Mg2La (Fd-3m): theory against experiment

Volume: calculated: PET-MAD-S 1.6 (machine-learned potential) 28 Å³/atom; PBEsol 27.23 Å³/atom; LDA 26.18 Å³/atom; HSE06 28.47 Å³/atom; SCAN 27.89 Å³/atom; PET-OMAD-S (machine-learned potential) 27.31 Å³/atom; r2SCAN 28.21 Å³/atom; SevenNet-l3i5 (machine-learned potential) 28.07 Å³/atom; PBE 28.17 Å³/atom | experiment: 28.14 Å³/atom (diffraction)